DFT results

compound; symmetry; system; functional; remark; result; experiment
CaAg2GeS4; I-42m; -0.5% uniaxial strain along [001]; DFT-PBEsol; -; "density of states within about 0.2 eV of the Fermi level 0.015 states/eV per atom; energy relative to the unstrained cell 0.100 meV/atom; uniaxial stress, positive in tension -0.244 GPa"; -
Hf₃Ge₂ (hafnium germanide); P4/mbm; pressurized to 2.5 GPa; DFT-r2SCAN; -; density of states within about 0.2 eV of the Fermi level 0.611 states/eV per atom; -
C₆H₆N₂O₄S; Cc; -; M06-HF; -; calculated band gap 9.53 eV; -
scheelite lutetium niobate; I4₁/a; -; DFT-HSE06; -; volume 11.9 Å³/atom; -
RuNiPt5Al; Pmm2; -; DFT-r2SCAN; -; "reflectance at 589 nm 65.76 %; refractive index at 589 nm 2.815; extinction coefficient at 589 nm 4.282; refractive index at 193 nm 1.526; extinction coefficient at 193 nm 1.552"; -
TaSiC₂; P3m1; -; MS2; -; calculated band gap 0.00 eV; -
MoVPt2Se8; P2; -; DFT-PBEsol; -; calculated band gap 0.00 eV; -
LaIrCoSi₂ (lanthanum iridium cobalt silicide); I4̄m2; -; MACE-MPA-0 (machine-learned potential); -; bulk modulus 128 GPa; -
intermetallic CeNiCd; P6̄2m; -; MACE-MPA-0 (machine-learned potential); -; formation energy -0.28 eV/atom; -
La₄BiAs₂Te; P1̄; -; DFT-PBEsol; -; calculated band gap 0.00 eV; -
manganese(III) sulfide; R3̄c; -; DFT-HSE06; -; calculated band gap 0.00 eV; -
Ga₂Si₂O₇; C2/m; under uniaxial strain of -3.6% in the [001] direction; DFT-r2SCAN; -; electron effective mass 0.40 m_e; -
Cu2Co3PtAl2; Pmmm; -; DFT-r2SCAN; -; volume 12.3 Å³/atom; -
Sc₃Te₂Se₂; C2/m; -; DFT-PBEsol; -; bulk modulus 56 GPa; -
CoPd; R-3m; -; DFT-PBEsol; -; volume 12.7 Å³/atom; -
W₂VTaS₈ (tungsten vanadium tantalum sulfide); Imm2; -; DFT (LDA); -; "density of states within about 0.4 eV of the Fermi level 0.396 states/eV per atom; largest spin moment on one atom 0.003 μB"; -
intermetallic Co₅Cu; P6̄m2; -; GAM; doubtful: it includes the strain energy of another functional's geometry; formation energy 0.09 eV/atom; -
SbB3N4; Amm2; -; optB88-vdW; -; volume 12.2 Å³/atom; -
layered lithium chromium oxide; R3̄m; under uniaxial strain of -1.6% in the [0001] direction; DFT-PBEsol; "not the ground state; without LO-TO splitting"; highest zone-center phonon 570 cm-1; unstrained LiCrO2 (R-3m): highest zone-centre phonon 589 cm⁻¹ (powder, Raman scattering at ambient conditions)
intermetallic NbW₅Mo; Fmm2; ε_biax = +2.25% in the (001) plane; DFT-r2SCAN; doubtful; energy relative to the unstrained cell 23.61 meV/atom; -
NbVI₆ (niobium vanadium iodide); P3̄1m; +1.5% strain along [112̄0], no Poisson relaxation; rev-vdW-DF2; -; "density of states within about 0.2 eV of the Fermi level 0.913 states/eV per atom; spin polarisation near the Fermi level 5.95 %; largest spin moment on one atom 2.169 μB; energy relative to the unstrained cell 0.524 meV/atom; uniaxial stress, positive in tension 0.343 GPa"; -
Rb₂MoOCl₅; I4mm; (110)-plane biaxial strain: +2%, cell clamped out of plane; mBJ; -; largest spin moment on one atom 0.947 μB; -
Xe; P63/mmc; at 1.5 GPa; r²SCAN+D3(BJ)-ATM+SOC; -; electron effective mass 0.34 m_e; -
Pt₃Ni₅Ge₃Si₅; Cm; pressurized to 9 GPa; HISS; -; calculated band gap 0.00 eV; -